Calculated properties

We ran DFT-HSE06 on Ti2InTe4 (space group P2/m) (on the lattice of Zr2InTe4) and found that its calculated band-gap energy is 0.00 eV.
When Sn4Zn4Te3Se5 (space group Cmm2) (Cmm2 order with 58% unlike pairs) is calculated with vdW-DF, the density of states within about 0.4 eV of the Fermi energy is 0.106 states/eV per atom.
When ZnAl4As4Te (space group R3m, no. 160) (on the lattice of ZnAl4As4Se) is calculated with vdW-DF, the calculated direct band gap is 1.753 eV.
When Pt3Se (space group Cmcm) (at 4 GPa) is calculated with DFT-r2SCAN, the maximum first-shell Se–neighbour separation r_max is 3.069 Å and the volume change is -3.222 %.
We ran DFT-r2SCAN on Rb2SeCl4Br2 (space group I4/mmm, no. 139) (on the lattice of Rb2SCl4Br2) and found that its directional harmonic mean hole mass ⟨1/mh*⟩⁻¹ is 1.364 mₑ.
When Cd4HgSe2Te3 (space group R3m, no. 160) is calculated with Stillinger-Weber (force field), the elastic stiffness c44 is 19.78 GPa, the Poisson's ratio from the Hill-averaged bulk and shear moduli is 0.297, the longitudinal sound velocity vl (polycrystalline) is 3.460 km s⁻¹, the vt (polycrystal) is 1.859 km s⁻¹ and the Debye characteristic temperature from elastic data is 195.9 K.
We ran MACE-MPA-0 (machine-learned potential) on a 2D sheet of AlSe (aluminum monoselenide) (-2% biaxial strain in its plane) (remark: without LO-TO splitting) and found that its top zone-centre optical mode is 427 cm-1.
When Bi2Sb4SeTe8 (space group Cm, no. 8) is calculated with GW (G0W0 from r²SCAN), the calculated direct band gap is 0.567 eV.
We ran DFT-PBEsol on HfV (space group Pm-3m, no. 221) (spins parallel) and found that its density of states within about 0.4 eV of the Fermi energy is 1.645 states/eV per atom, its near-EF spin polarization is -10.72 % and its maximum local spin moment is 1.340 μB.
We ran DFT (LDA) on A15 Mo3Ge (at 4.5 GPa) and found that its density of states within about 0.2 eV of the Fermi energy is 0.505 states/eV per atom.
We ran DFT-HSE06 on Cu4In2Al2S6TeSe (space group P1) (at 1 GPa) and found that its calculated direct band gap is 1.870 eV.
We ran DFT-r2SCAN on B2 calcium telluride (at 1 GPa) and found that its volume is 29.5 Å^3/atom. As measured, CaTe (Fm-3m) at ambient pressure has a volume of 31.93 Å³/atom (diffraction).
We ran r²SCAN+rVV10 on VPt3S8 (space group C2/m, no. 12) and found that its volume is 18.4 Å^3/atom.
We ran r²SCAN+SOC on PbTe (space group Pm-3m) (at 4.5 GPa) and found that its volume is 28.9 Å^3/atom. When PbTe (Fm-3m) at ambient pressure is measured, the volume is 33.60 Å³/atom (diffraction).
We ran LDA (VWN) on Hf2PtS6 (space group R-3, no. 148) (at 2 GPa) and found that its calculated band-gap energy is 1.08 eV.
When Cd2Al3GaTe8 (space group C2) (on the lattice of Mg2Al3GaTe8) is calculated with DFT-PBEsol, the directional harmonic mean hole mass ⟨1/mh*⟩⁻¹ is 0.272 mₑ.
We ran MACE-MPA-0 (machine-learned potential) on Ru7Ni (space group Pmmm, no. 47) and found that its GH is 176.8 GPa, its Young's modulus (Voigt–Reuss–Hill average) is 441.4 GPa, its Poisson's ratio from the Hill-averaged bulk and shear moduli is 0.248, its longitudinal sound velocity vl (polycrystalline) is 6.733 km s⁻¹, its vt (polycrystal) is 3.898 km s⁻¹ and its Debye characteristic temperature from elastic data is 538.8 K.
We ran DFT-PBEsol on SrMnZnSb (space group P4/nmm) (remark: not the ground state) and found that its elastic stiffness c13 is 39.78 GPa, its elastic stiffness c33 is 54.98 GPa, its elastic stiffness c44 is 6.50 GPa, its maximum local spin moment is 2.252 μB, its Poisson's ratio from the Hill-averaged bulk and shear moduli is 0.382 and its longitudinal sound velocity vl (polycrystalline) is 3.280 km s⁻¹.
We ran WC on AlGa2 (space group I4/mmm) and found that its density of states within about 0.2 eV of the Fermi energy is 0.383 states/eV per atom and its average vF is 12.64 10⁵ m/s.
We ran DFT-PBEsol on Sr2Ni3 (space group P-3m1, no. 164) and found that its elastic stiffness c33 is 50.19 GPa, its elastic stiffness c44 is 5.30 GPa and its Poisson's ratio from the Hill-averaged bulk and shear moduli is 0.295.
When W3Ta2MoAl2 (space group Pm) is calculated with optPBE-vdW, the formation enthalpy is -0.14 eV/atom.
When NbMo (space group Pm-3m) (-3% uniaxial strain along [110]) is calculated with PET-OMAD-S (machine-learned potential), the elastic strain energy is 6.627 meV per atom and the uniaxial stress σ (positive in tension) is -4.417 GPa.
We ran DFT-PBEsol on ZrNi7 (space group P-6m2) (on the lattice of NbNi7) and found that its elastic stiffness c13 is 165.1 GPa, its elastic stiffness c33 is 398.3 GPa, its elastic stiffness c44 is 67.34 GPa, its maximum local spin moment is 0.262 μB, its Poisson's ratio from the Hill-averaged bulk and shear moduli is 0.353 and its longitudinal sound velocity vl (polycrystalline) is 6.016 km s⁻¹.
We ran DFT-PBEsol on KZnCoH6 (space group P312, no. 149) and found that its calculated band-gap energy is 1.60 eV.
We ran MS0 on Bi2LaAlO6 (space group P4/mmm, no. 123) and found that its optical reflectivity at a wavelength of 589 nm is 43.20 %, its refractive index at 589 nm is 4.060, its optical extinction coefficient at a wavelength of 589 nm is 1.728, its refractive index at 193 nm is 0.499 and its optical extinction coefficient at a wavelength of 193 nm is 0.915.
When GeI3 (space group R-3) is calculated with HSE06+D3, the calculated density is 4.035 g/cc, the mean NN distance is 2.500 Å, the a-axis length is 7.424 Å, the c lattice constant is 23.45 Å and the mean Ge-site bond distance (CN = 4) is 2.500 Å.
When CrMnAl2 (space group P4/mmm, no. 123) is calculated with HSEsol (remark: doubtful), the elastic stiffness c44 is 96.46 GPa, the Poisson's ratio from the Hill-averaged bulk and shear moduli is 0.246, the longitudinal sound velocity vl (polycrystalline) is 5.533 km s⁻¹, the vt (polycrystal) is 3.211 km s⁻¹ and the Debye characteristic temperature from elastic data is 431.7 K.
When RhPdBi (space group P4/nmm) is calculated with HISS (remark: doubtful: the cell is unstable against strain in DFT), the elastic stiffness c11 is 172.1 GPa, the elastic stiffness c12 is 111.8 GPa, the elastic stiffness c13 is 104.7 GPa, the elastic stiffness c33 is 222.2 GPa and the elastic stiffness c44 is -38.16 GPa.
We ran DFT-PBEsol on In2Al5P5Sb2 (space group R3m, no. 160) and found that its volume is 24.2 Å^3/atom.
When Mo2As2P (space group Cm, no. 8) is calculated with revTPSS (remark: doubtful: it includes the strain energy of another functional's geometry), the formation enthalpy is -0.33 eV/atom.
When Pd3S (space group Cmcm) (+3% uniaxial strain along [100]) is calculated with HISS, the volume is 15.6 Å^3/atom.
When ZrPd5Ga (space group P4/mmm, no. 123) (-1% uniaxial strain along [001]) is calculated with HISS, the density of states within about 0.2 eV of the Fermi energy is 0.140 states/eV per atom, the elastic strain energy is 0.727 meV per atom and the uniaxial stress σ (positive in tension) is -1.601 GPa.